DFT results

crystal; symmetry; method; energy of formation [eV per atom]; experimental value
CaTiB4; P6/mmm; PBE; -0.60; -
Li5SiN3; C2/m; r2SCAN; -0.90; -
Sn4As3; R-3m; r2SCAN+rVV10; -0.09; -
LaRuSi; P4/nmm; r2SCAN; -0.85; -
TbTh2Al6; C2/m; r2SCAN; -0.50; -
PbZr3Si4O16; I-42d; r2SCAN+rVV10; -3.10; -
SmCuO2; R-3m; r2SCAN; -2.50; -
La5Rh4P; Immm; r2SCAN; -0.93; -
ZnSbAsO6; P312; r2SCAN; -1.45; -
BaGaSiH; P3m1; r2SCAN+rVV10; -0.55; -
CaHoAl6; P-6m2; r2SCAN; -0.33; -
CaTaAs2F13; P1; r2SCAN; -3.02; -
Ni3Cu2Sb6; P-3m1; r2SCAN; -0.09; -
Pd2TlIn2; P-3m1; PBE; -0.32; -
CuMgGaCl6; Cc; r2SCAN; -1.40; -
TlCuO; I-4m2; r2SCAN+rVV10; -0.58; -
K2Ag2Mg3Br10; C2/m; r2SCAN+rVV10; -1.45; -
zirconium tin carbide MAX phase; -; r2SCAN; -0.88; -
ZrPd3; Pm-3m; r2SCAN; -0.82; ZrPd3 (P63/mmc): formation enthalpy -337.6 kJ/mol (powder, direct synthesis calorimetry)
Cs2LiScBr6; Fm-3m; r2SCAN+rVV10; -2.02; -
NiPaTe; P4/nmm; r2SCAN; -0.53; -
Cs2Zn3S4; P42/mcm; r2SCAN; -1.14; -
Th2ZnAs2O2; P-4m2; r2SCAN; -2.39; -
ScCoSb; Pnma; r2SCAN; -0.65; -